{"compound": "C15b Ni4LaMg", "system": "+3% biaxial strain in the (001) plane", "method": "PBEsol", "calculated bandgap [eV]": 0.00, "measured": "unstrained Ni4LaMg (F-43m): band gap 0 eV (a metal, no gap)"}